Computed values

[MS-B86bl] ScSiSe3 (Cmc21, #36): density of electronic states g(E) within roughly 0.2 eV on either side of the Fermi level = 0.188 states/eV per atom
[PET-MAD-S 1.6 (machine-learned potential)] Hg2MgZnSe4 (Ama2, #40): ΔEf = -0.7 eV atom⁻¹
[PBEsol+DMFT] TiCrSb (Pnma, #62): max. long-lived d moment (PM state) = 1.281 μB, largest instantaneous d-shell magnetic moment = 2.412 μB, quasiparticle mass enhancement = 2.072
[PET-OMat-S (machine-learned potential)] Fe2Li6CuAg (Cm, #8): lowest optical phonon frequency at Γ (imaginary shown as negative) = 61.60 cm-1
[M11] Sr2TaNO3 (Immm): calculated direct band gap = 7.065 eV
[HSE] Y3Ru2Zn4 (C2/m, #12): ΔEf = -0.4 eV atom⁻¹
[v2-sregTM] Pd2Pt2Ni7 (C2/m, #12): magnetic moment per atom = 0.6 μB per atom
[HSE06+BSE] GeH3Cl (Cmc21), +2% biaxial strain in the (001) plane: binding energy of the lowest zero-momentum exciton = 1.633 eV, lowest bright exciton energy = 4.678 eV, 589 nm refractive index with excitonic contributions included = 1.768
[r²SCAN] MoMnBr5 (C2/c): magnetic moment per atom = 0.3 μB per atom
[HSE06+D3] SeOF2 (Pca21) (remark: doubtful): hole effective mass mh* harmonically averaged over directions = 1.693 mₑ
[GGA-PBEsol] Sr4ZnCdSi4O2S12 (P-4, #81): B0 = 46 GPa
[HSE] PtGa (Pm-3m, #221): density of electronic states g(E) within roughly 0.2 eV on either side of the Fermi level = 0.310 states/eV per atom, average Fermi velocity = 11.21 10⁵ m/s
[rSCAN] Pt7In (Fm-3m, #225) (remark: doubtful: it includes the strain energy of another functional's geometry): ΔEf = -0.2 eV atom⁻¹
[PET-OMAD-S (machine-learned potential)] AgCuZnSiSe4 (I-4, #82): volume = 22 Å3/atom
[LDA] ZrTi6C2N5 (Cm, #8), -1% strain applied along the [010] axis: density of electronic states g(E) within roughly 0.4 eV on either side of the Fermi level = 0.341 states/eV per atom
[GGA-PBEsol] CaLaGeSn (Amm2): calculated band gap Eg = 0.0 eV
[optB88-vdW] Cr2ZnN (P63/mmc, #194): density of electronic states g(E) within roughly 0.2 eV on either side of the Fermi level = 0.714 states/eV per atom, Hill shear modulus = 87.29 GPa, VRH Young's modulus = 224.0 GPa, elastic constant C11 = 261.5 GPa, elastic constant C12 = 68.18 GPa, elastic constant C13 = 158.2 GPa
[revTPSS] GeSb2S4 (R3m, #160) (remark: doubtful: it includes the strain energy of another functional's geometry): energy relative to the I-4m2 phase = -34.06 meV atom⁻¹
[v2-sregTM] Er6In2N (Fm-3m), on the lattice of La6In2N: magnetic moment per atom = 1.7 μB per atom
[GGA-PBEsol] Ga2Al2BAs5 (R3m, #160), -1.2% strain applied along the [0001] axis: strain energy = 1.431 meV atom⁻¹, uniaxial stress (tension positive) = -1.810 GPa
[TASK] MnPt2Se6 (C2/m, #12), FM ordering: magnetic moment per atom = 0.3 μB per atom
[TASK] A-type La2O3, applied [0001]–[1-100] shear of +2.4%: calculated direct band gap = 5.389 eV [experiment: La2O3 (C-form, Ia-3): optical gap = 5.6 eV (film, onset of strong absorption, UV absorption edge)]
[GGA-PBEsol] HfN (P63/mmc, #194): volume = 11 Å3/atom [experiment: HfN (Fm-3m): volume = 11.53 Å³/atom (diffraction)]
[MACE-MPA-0 (machine-learned potential)] MgZn3Se2Te2 (Cmmm) (remark: without LO-TO splitting): highest Γ-point phonon frequency = 225 cm-1
[PBE0-1/3] Ca4Sn2S3O5 (Pm, #6), (001) plane strained biaxially by +1%: calculated direct band gap = 3.174 eV
[MS0] PbTeS4 (P2/m, #10): density of electronic states g(E) within roughly 0.2 eV on either side of the Fermi level = 0.216 states/eV per atom
[GGA-PBEsol] CaCuSb (P63/mmc, #194): ΔEf = -0.7 eV atom⁻¹
[HSE] Pd4CuIn (F-43m, #216), using the Ni4CuIn cell parameters: calculated band gap Eg = 0.0 eV
[GGA-PBEsol] WGe2 (I4/mmm, #139): density of electronic states g(E) within roughly 0.2 eV on either side of the Fermi level = 0.282 states/eV per atom, average Fermi velocity = 4.626 10⁵ m/s
[r2SCAN+D3(BJ)] ZrTiSe4 (P2/m, #10), (001) plane strained biaxially by -2%: unit-cell parameter a = 5.966 Å, b-axis length = 3.596 Å, cell parameter along the c axis = 6.400 Å, calculated density = 5.503 g/cm3, average nearest-neighbor distance ⟨dNN⟩ = 2.580 Å, shortest bond length from Zr to its first coordination sphere = 2.655 Å
[PET-OMat-S (machine-learned potential)] InAl3Se2Te4 (Imm2, #44): volume = 26 Å3/atom
[HSE] Mo5RuGe2 (P-4m2): calculated band gap Eg = 0.0 eV